Calculated properties

Compound	Symmetry	Case	Functional	Calculated maximum gap around the Fermi energy [eV]	Calculated HOMO-LUMO gap [eV]	observed
Ge3N4 (germanium(IV) nitride)	I41/amd, #141	boron substitutional on germanium (4-fold site), 1 in 12	vdW-DF2	1.143	0.000	-
1T-SnSSe	-	neutral missing sulfur atom, 27-atom cell	HSE06+D3(BJ)	1.156	1.156	SnSSe (alloy, P-3m1): band gap 1.59 eV (nanostructure, diffuse reflectance)